Calculated properties

compound & symmetry & system & functional & cell volume per atom [Å³ per atom] & lab value \\
\hline
alpha-GeTe & - & under biaxial strain of -1.6% in the (0001) plane & PET-MAD-S 1.6 (machine-learned potential) & 27.6 & unstrained GeTe (Fm-3m): volume = 27.16 Å³/atom (diffraction) \\
ZrTa2WC4 & Cmmm & +1% biaxial strain in the (010) plane & PET-OMat-S (machine-learned potential) & 11.6 & - \\
PbTi2SiO8 & P3m1 & - & r²SCAN & 24.2 & - \\
ordered Si₀.₅Ge₀.₅O₂ & P2₁/c, monoclinic & under biaxial strain of +2.25% in the (001) plane & rigid-ion Morse (force field) & 9.1 & - \\
Mg₇Li & P6̄m2, hexagonal & - & PET-MAD-S 1.6 (machine-learned potential) & 22.2 & - \\
Hf₂ZrRuN₄ & Pmmm, orthorhombic & - & PBE & 11.4 & - \\
Al₃As₂Sb & I4̄m2, tetragonal & - & PET-MAD-S 1.6 (machine-learned potential) & 25.0 & - \\
ScCrFeCoO₆ & R3, rhombohedral & - & MACE-MPA-0 (machine-learned potential) & 10.5 & - \\
ordered Ta₃Sn₀.₅Ge₀.₅ & Pm3̄, cubic & under biaxial strain of +1% in the (001) plane & PBEsol & 17.7 & - \\
Sc₆GaN₇ & Immm, orthorhombic & under biaxial strain of -0.5% in the (001) plane & PBEsol & 10.9 & - \\
perovskite KTaO₃ & - & - & PBE & 13.1 & volume = 12.69 Å³/atom (298 K, diffraction) \\
Cs₂Pt₃S₂Se₂ & Fmm2, orthorhombic & under biaxial strain of +2% in the (001) plane & PBE & 31.1 & - \\